Computed values

vdW-DF3-opt2 run on TlAsS2 (P21/c) finished: lattice parameter a = 6.090 angstrom, cell length b = 11.379 angstrom, c = 12.301 angstrom, angle between the a and c axes = 104.64 deg
optB86b-vdW run on W₁₈O₄₉ (P2/m) finished: W spin moment = 0.00 μ_B
PBE+D3 run on elpasolite Cs₂NaBiCl₆ finished: calculated energy band gap = 3.7 eV; vs observed: optical gap 3.42 eV (UV-vis absorption)
PET-MAD, Reuss's bound at 300 K, on a structure that the potential relaxed and DFT didn't run on AuIn2 (Fm-3m) finished: bulk elastic modulus = 57 GPa
revPBE run on Ti₂GaN MAX phase finished: lattice parameter a = 3.027 angstrom, c = 13.424 angstrom; vs observed: a = 3 Å
RPBE run on schreibersite (Fe₃P) finished: net magnetic moment μ = 1.5 μB per atom; vs observed: net moment 1.38 μB/atom (extrapolated to 0 K, from the saturation magnetisation, on bulk and powder samples)
HLE17 run on RuIn3 (P42/mnm), on the r2SCAN structure finished: calculated smallest direct gap = 0.58 eV
BLYP run on rock-salt KBr (Fm-3m) finished: isotropic modulus of rigidity = 7.15 GPa, isotropic Young's modulus = 17.9 GPa, isotropic Poisson's ratio = 0.252, elastic constant C11 = 26.1 GPa, elastic constant C12 = 5.0 GPa, elastic constant C13 = 5.0 GPa; vs observed: shear modulus 7.85 GPa, Young's modulus 27 GPa, Poisson's ratio 0.3 (rocksalt), C11 34.6 GPa (adiabatic), C12 5.6 GPa (rocksalt)
AM05 run on Pr₃Ga₃Ge₂O₁₀S₃ (P-62c) finished: lattice parameter a = 10.086 angstrom, c = 7.376 angstrom
revPBE+D3 run on LiCu₃TiS₄ (P-43m) finished: E_f = -0.8 eV per atom
AM05 run on monazite CePO₄ finished: V/N = 12 Å³ per atom; vs observed: volume 12.45 Å³/atom (diffraction)
BLYP run on LaAl (Cmcm) finished: lattice parameter a = 9.652 angstrom, cell length b = 7.880 angstrom, c = 5.911 angstrom
BLYP run on BaSm2ZnO5 (Pnma) finished: V/N = 16 Å³ per atom; vs observed: volume 14.66 Å³/atom (diffraction)
B3LYP run on cotunnite-type SrH₂ (Pnma) finished: V/N = 15 Å³ per atom; vs observed: volume 14.93 Å³/atom (293 K, diffraction)
SCAN run on zinc-blende ZnSe (F-43m) finished: ω_TO(Γ) = 207 cm⁻¹; vs observed: zone-centre TO phonon 210 cm⁻¹ (zincblende, 300 K)
r2SCANh run on NaCl-type HoN (remark: 4f levels left out) finished: calculated smallest direct gap = 1.37 eV; vs observed: HoN (Fm-3m): smallest direct gap 1.48 eV (film, optical spectroscopy)
vdW-DF3-opt2 run on Tl₂O (R-3m) finished: V/N = 23 Å³ per atom; vs observed: volume 22.51 Å³/atom (diffraction)
G₀W₀@r2SCAN run on wurtzite-stannite Li₂CdGeS₄, on the r2SCAN structure finished: calculated smallest direct gap = 4.09 eV; vs observed: band gap 3.15 eV
RPBE run on antifluorite Mg₂Ge (Fm-3m) (remark: of the electrons alone, at long wavelengths) finished: n = 4.13, birefringence = 0.000; vs observed: refractive index 3.9 (at 550 nm, approximate value)
HSEsol run on thio-LISICON Li₄GeS₄ finished: lattice parameter a = 13.962 angstrom, cell length b = 7.682 angstrom, c = 6.084 angstrom; vs observed: a = 14.034, b = 7.755, c = 6.15 Å (diffraction, on the paper's own axes)
PBEsol-1/2 run on wurtzite GaN (P63mc), on the r2SCAN structure finished: calculated energy band gap = 3.6 eV; vs observed: band gap 3.39 eV (2H, 300 K)
vdW-DF-cx run on spinel MnFe2O4 (Fd-3m) finished: V/N = 10 Å³ per atom; vs observed: volume 10.96 Å³/atom (diffraction)
r2SCANh run on skutterudite EuRu₄Sb₁₂ finished: Eu spin moment = 6.95 μ_B
DFT (r2SCAN) run on TeI4 (I41/amd) finished: crystal cohesive energy = 1.59 eV per atom
MS2 run on Rb₂AgVS₄ (Fddd) finished: V/N = 28 Å³ per atom; vs observed: volume 28.16 Å³/atom (diffraction)
HSE06+D3 run on lawrencite (FeCl₂) (R-3m) (remark: D3 may have made this false) finished: Fe spin moment = 3.60 μ_B; vs observed: ordered moment 4.2 μB (for Fe, 4.2 K)
LC-ωPBE run on ilmenite NiTiO3 (R-3), on the r2SCAN+U structure finished: calculated energy band gap = 9.6 eV
DFT (r2SCAN) run on tetragonal TlInTe2 (I4/mcm) finished: E_f = -0.5 eV per atom
vdW-DF-cx run on L12 TaRh₃ (Pm-3m) finished: net magnetic moment μ = 0.0 μB per atom
DFT (r2SCAN) run on rutile-type RuO₂ finished: Ru spin moment = 0.75 μ_B
LAK run on Cu₄O₃ (I4₁/amd) finished: Cu spin moment = 0.63 μ_B; vs observed: ordered moment 0.46 μB (for Cu, on Cu²⁺, the only magnetic site, by neutron diffraction, on a natural single crystal)
DFT (PBEsol) run on Cr₂AlC MAX phase finished: net magnetic moment μ = 0.0 μB per atom